Compound; Symmetry; Case; Functional; Remark; Result; experimental value
Ga3Al4As4Sb3; Cm; Zn_{Al} (site 3 of 4), 1 in 12; PBEsol; -; "computed widest gap near the Fermi level 0.356 eV; computed gap between filled and empty levels 0.000 eV"; -
ordered AlP0.75Sb0.25; Cm; -; LAK; -; "computed widest gap near the Fermi level 1.287 eV; computed gap between filled and empty levels 1.287 eV"; -
KSnAs; P63mc; neutral Li_{i}, 24-atom cell; r2SCAN; -; "computed widest gap near the Fermi level 0.745 eV; computed gap between filled and empty levels 0.000 eV"; undoped KSnAs (P63mc): optical gap 0.65 eV (from a Tauc plot for an indirect gap, at an unstated temperature, by diffuse reflectance)
TiPBr; P3m1; -; HSE06; -; "computed widest gap near the Fermi level 1.872 eV; computed gap between filled and empty levels 1.872 eV"; -
ZrSiC2; R3m; P substituting for C (3-fold site), 1 in 14; r2SCAN; -; "computed widest gap near the Fermi level 1.267 eV; computed gap between filled and empty levels 0.000 eV"; -
CdZnSeTe; Cm; Al_{Zn} (next to 1 Se and 3 Te), 16.7% Al; PBEsol; -; "computed widest gap near the Fermi level 0.207 eV; computed gap between filled and empty levels 0.000 eV"; -
SrCaPBr; P4/mmm; -; HSE03; -; "computed widest gap near the Fermi level 0.273 eV; computed gap between filled and empty levels 0.273 eV"; -
C; -; P_{C} in a sheet, 3.12% P; PBEsol; doubtful; computed widest gap near the Fermi level 0.427 eV; -
ScAl5N6; R3; S substituting for N (site 4 of 4), 1 in 12; PBE; doubtful: the moment doesn't fit the electron count, so bands are partly filled on this k-mesh; "computed widest gap near the Fermi level 3.472 eV; computed gap between filled and empty levels 0.000 eV"; -
ordered Cd0.5Mg0.5S; P3m1; Ag_{Cd}, 1 in 9; PBE; doubtful: the moment doesn't fit the electron count, so bands are partly filled on this k-mesh; "computed widest gap near the Fermi level 1.924 eV; computed gap between filled and empty levels 0.000 eV"; -
AgInPt3O8; R3m; neutral V_{O} (site 2 of 4), 26-atom cell; HSE06@PBE; -; "computed widest gap near the Fermi level 1.385 eV; computed gap between filled and empty levels 1.385 eV"; -
Cs3CuO; P63/mmc; Cl_{O}, 1 in 6; WC; -; "computed widest gap near the Fermi level 1.639 eV; computed gap between filled and empty levels 0.000 eV"; -
YAuO2; P63/mmc; neutral V_{O}, under -1.5% of biaxial strain in the (0001) plane, 32-atom cell; HSE06@PBE; -; "computed widest gap near the Fermi level 3.338 eV; computed gap between filled and empty levels 3.338 eV"; -
CdZn3S2Se2; Cmm2; neutral Zn_{Cd}, 32-atom cell; HSE06@PBE; -; "computed widest gap near the Fermi level 2.348 eV; computed gap between filled and empty levels 2.348 eV"; -
In3GaAlP5; R3m; -; PBEsol; -; "computed widest gap near the Fermi level 0.701 eV; computed gap between filled and empty levels 0.701 eV"; -
GaAl5N6; Cm; neutral V_{N} (site 4 of 6), 24-atom cell; HSE06; -; "computed widest gap near the Fermi level 2.519 eV; computed gap between filled and empty levels 0.000 eV"; -
ZrOSe; P4/nmm; -; PBEsol; -; "computed widest gap near the Fermi level 0.418 eV; computed gap between filled and empty levels 0.418 eV"; -
ordered Ge0.75Si0.25; Imm2; -; HSEsol; -; "computed widest gap near the Fermi level 0.694 eV; computed gap between filled and empty levels 0.694 eV"; -
Sc2InGaO6; P-3m1; -; PBE0; -; "computed widest gap near the Fermi level 4.506 eV; computed gap between filled and empty levels 4.506 eV"; -
InGaAl2O6; R3; neutral Ga interstitial, 40-atom cell; PW91; -; "computed widest gap near the Fermi level 2.154 eV; computed gap between filled and empty levels 0.000 eV"; -
GaAl3O6; R3; Si substituting for Ga, 1 in 4; PW91; -; "computed widest gap near the Fermi level 4.369 eV; computed gap between filled and empty levels 0.000 eV"; GaAl3O6 (alloy, R-3c): band gap 7.88 eV (film, XPS energy-loss onset)
SrPbTi2O6; I4mm; Ag_{Pb}, 1 in 4; AM05; -; "computed widest gap near the Fermi level 1.957 eV; computed gap between filled and empty levels 0.000 eV"; Pb0.5Sr0.5TiO3 (alloy): optical gap 3.55 eV (film)
InGa3As4; P-43m; neutral As vacancy, 32-atom cell; LDA; -; "computed widest gap near the Fermi level 0.396 eV; computed gap between filled and empty levels 0.000 eV"; In0.25Ga0.75As (alloy, F-43m): band gap 1.18 eV (film, strained on GaAs, optical measurement)
matlockite-type SrFCl; P4/nmm; -; PBE+D3; -; "computed widest gap near the Fermi level 5.949 eV; computed gap between filled and empty levels 5.949 eV"; -